SiC [Pa-3] was studied in r2SCAN, harmonic, where its r2SCAN-calculated lowest optical vibrational frequency at Γ (minus sign for imaginary modes) equals 267 cm^-1, its ω_max(Γ) (r2SCAN, no LO-TO splitting) equals 904 cm^-1, its ω_min at cell-doubling q-points (r2SCAN, negative if imaginary) equals 202 cm^-1, its frequency of the leading phonon instability in r²SCAN (negative, 0 if no mode is unstable) equals 0 cm^-1, its maximum phonon frequency (r2SCAN) equals 917 cm^-1 and its mode-averaged phonon frequency ω_avg from the r2SCAN meta-GGA equals 557 cm^-1. In experiments on SiC (3-layer polytype, F-43m), the highest zone-centre phonon is 795 cm⁻¹ (Raman).